DFT results

Q: What does GFN1-xTB (tight binding) give for Ge3Si3C2 [Pmm2] (+3.6% biaxial strain in the (001) plane)?
A: The calculated energy gap is 0.00 eV.

Task: estimate the PET-OMat-S (machine-learned potential) result for rhombohedral Ba2BiS6Ta [R-3].
Answer: single-crystal elastic constant C11 89.01 GPa, single-crystal elastic constant C12 61.09 GPa, single-crystal elastic constant C13 39.61 GPa, single-crystal elastic constant C33 71.54 GPa and single-crystal elastic constant C44 -11.02 GPa

Task: estimate the rVV10 result for rhombohedral Ni4Pt [R-3m] (remark: doubtful: it includes the strain energy of another functional's geometry).
Answer: formation energy from the elements 0.05 eV per atom

Q: What does WC give for monoclinic HfMoN2 [C2/m] (remark: doubtful: it includes the strain energy of another functional's geometry)?
A: The formation energy from the elements is -1.17 eV per atom.

Task: estimate the GGA-PBEsol result for rhombohedral O4SiZr [R-3m].
Answer: calculated lowest direct band-gap energy E_dir 1.492 eV

Q: What does MACE-MPA-0 (machine-learned potential) give for rhombohedral InO6Sc3 [R3] (uniaxial strain ε = -3.6% along [0001])?
A: The V/N is 12.1 Å³/atom.

Task: estimate the SCAN result for PbCaSn2O6 [I-42m].
Answer: average electron effective mass 0.39 mₑ

Task: estimate the GGA-PBEsol result for orthorhombic Hg2Mg2STe3 [Pmm2].
Answer: average electron effective mass 0.07 mₑ

Q: What does GGA-PBEsol give for rhombohedral AlCdInO4 [R3m] (biaxial ε_∥ = +1.5%, (0001) plane) (remark: doubtful)?
A: The directional harmonic mean hole mass ⟨1/m_h*⟩⁻¹ is 2.993 mₑ.

Q: What does HSE06@PBE give for orthorhombic GeHfTe4 [Cmc21]?
A: The calculated energy gap is 0.57 eV.
When it is measured, the optical gap is 0.6 eV (assuming an indirect gap, at room temperature, from a Tauc plot of absorption).

Task: estimate the GGA-PBE result for trigonal Cu2GaInO4 [P-3m1].
Answer: calculated lowest direct band-gap energy E_dir 0.846 eV

Task: estimate the PBE+D3(BJ) result for rhombohedral Bi2Sc2Te3 [R-3m].
Answer: formation energy from the elements -0.26 eV per atom

Q: What does GGA-PBEsol give for orthorhombic CCoMnSe [Pmn21] (in the unit cell of CoMnCTe)?
A: The mean density of states in a window of roughly ±0.2 eV centred on E_F is 0.568 states/eV per atom, the electron spin polarization in an energy window around E_F is -3.48 % and the maximum local spin moment is 2.278 μB.

Task: estimate the r²SCAN result for orthorhombic AsNb4P3 [Pmm2] (biaxial ε_∥ = -1%, (001) plane).
Answer: a 3.323 Å, unit-cell edge length b 3.340 Å, cell parameter along the c axis 11.64 Å, density ρ 6.931 g/cc, ⟨d_NN⟩ 2.540 Å and minimum first-shell distance around Nb 2.525 Å

Task: estimate the PBE+D3(BJ) result for orthorhombic SbTe4V [Pmn21] (biaxial ε_∥ = -1%, (001) plane).
Answer: mean density of states in a window of roughly ±0.4 eV centred on E_F 0.717 states/eV per atom

Task: estimate the MACE-MPA-0 (machine-learned potential) result for Al2TaNbO8 [Pnc2] (-0.75% biaxial strain in the (100) plane).
Answer: V/N 10.3 Å³/atom